Simulation summary

PBEsol gives RuFeS4 in P2/m a calculated direct band gap of 1.038 eV.
GW (G₀W₀@PBE) predicts that 2H-molybdenum(IV) telluride has a calculated direct band gap of 1.216 eV. Experiment gives it a smallest direct gap of 1.06 eV (roughly, as the A exciton's energy, at an unstated temperature, by spectroscopic ellipsometry, on exfoliated multilayer flakes).
HSE06 predicts that WZ aluminium arsenide (keeping the GaAs lattice) has a calculated direct band gap of 2.553 eV. In the lab, unstrained AlAs (phase not stated) shows a smallest direct gap of 3.05 eV (4 K).
PBE+D3 gives rock salt muriate of potash in #225 a calculated direct band gap of 5.011 eV. In experiments on KCl (Fm-3m), the band gap is 8.4 eV (direct).
GFN1-xTB (tight binding) predicts that hexagonal Mo1 Se4 W1 in #187 (+1.6% (0001) biaxial strain) has a calculated direct band gap of 1.136 eV. Experiment gives unstrained Mo1 Se4 W1 (alloy, P63/mmc) a smallest direct gap of 1.6 eV (80 K, reflectance).
PBE0@PBE gives CdZnW2O8 in P2 a calculated direct band gap of 5.463 eV.
HSEsol predicts that trigonal Al4 B1 N6 Sc1 in #156 (under 3 GPa) has a calculated direct band gap of 3.532 eV.
PBE gives vacancy-ordered double perovskite cesium hexachlorotellurate(IV) in #225 (under 3 GPa) a calculated direct band gap of 2.525 eV.
LDA predicts that monoclinic Ge3 S2 Se1 Sn3 Te3 in #8 has a calculated direct band gap of 0.473 eV.
HSE06@PBE gives a sheet of plumbous oxide (PbO) (strained -1% along both in-plane axes) a calculated direct band gap of 3.611 eV.
PW91 gives monoclinic Nb1 P1 S5 in #6 (remark: doubtful: the gap is so narrow that the bands may be crossed or inverted) a calculated direct band gap of 0.127 eV.
GW (G₀W₀@PBEsol) predicts that trigonal C2 Si1 Ti1 in #156 (+3% (0001) biaxial strain) has a calculated direct band gap of 1.946 eV.
HSE06@PBE predicts that hexagonal lanthanum trichloride in #176 has a calculated direct band gap of 6.576 eV. As measured, it has a band gap of 7.0 eV.
r2SCAN+rVV10 predicts that a sheet of gallium monoselenide (GaSe) has a calculated direct band gap of 2.705 eV.
TPSS gives monoclinic O5 Ta1 V1 in #11 (under 5 GPa) a calculated direct band gap of 1.824 eV.
PBEsol predicts that monoclinic As1 Ga2 P1 in #8 (-0.8% [001] uniaxial strain) has a calculated direct band gap of 0.895 eV. When GaP0.5As0.5 (alloy, F-43m) is measured, the smallest direct gap is 2.04 eV (polycrystal, 1e+17 carriers per cm³, 300 K, electroreflectance).
rVV10 predicts that trigonal elemental selenium (+3% (0001) biaxial strain) has a calculated direct band gap of 0.912 eV. Experiment gives unstrained Se (P3221) a smallest direct gap of 1.95 eV (at an unstated temperature).
r2SCAN+rVV10 gives ZnGeO2 in Pnma (on the lattice of SnGeO2) a calculated direct band gap of 1.742 eV.
HSE06@PBE gives trigonal Al2 K2 O7 Sb2 in #164 (+3.6% [1-100]/[0001] shear strain) a calculated direct band gap of 4.691 eV.
PBE0@PBE gives beta-dimagnesium diphosphate in #12 (+1.6% equibiaxial strain in (001), other strain components zero) a calculated direct band gap of 8.226 eV.
HSE06 gives ScAlN2 in C2/m a calculated direct band gap of 2.881 eV.
PBE0@PBE predicts that tetragonal Al1 In2 P3 in #119 (keeping the In2AlAs3 lattice) has a calculated direct band gap of 1.931 eV.
RPBE predicts that spinel zinc gallium oxide has a calculated direct band gap of 2.517 eV.
HSEsol gives B4N3As in P-6m2 a calculated direct band gap of 0.408 eV.
PBE+D3(BJ) gives 2H-tungsten(IV) selenide (+1% equibiaxial strain in (0001), other strain components zero) a calculated direct band gap of 1.443 eV. Measurements on unstrained WSe2 (P63/mmc) find a smallest direct gap of 1.62 eV (300 K, piezoreflectance).
GW (G₀W₀@PBE) predicts that tetragonal scandium orthoniobate (ScNbO4) in #115 has a calculated direct band gap of 3.217 eV. As measured, ScNbO4 (P2/c) has an optical gap of 4.8 eV (from a fit with excitons, not a Tauc plot, at room temperature, by diffuse reflectance, on a powder).
HSE06 gives rhombohedral La1 O6 Sc2 Y1 in #146 a calculated direct band gap of 5.884 eV.
PBEsol predicts that cubic Bi1 Cu1 I6 K2 in #225 has a calculated direct band gap of 1.089 eV.
LDA predicts that 2H-GaAgO2 has a calculated direct band gap of 1.604 eV. Measurements on GaAgO2 (Pna21) find a band gap of 2.19 eV (powder).
LDA (VWN) predicts that trigonal S1 Se3 W2 in #156 has a calculated direct band gap of 1.257 eV.
PBE gives rhombohedral H1 Li1 O6 V2 in #146 (under 1.5 GPa) a calculated direct band gap of 2.314 eV.
r2SCAN predicts that monoclinic C8 Ge1 Si7 in #6 (keeping the SnSi7C8 lattice) has a calculated direct band gap of 2.385 eV.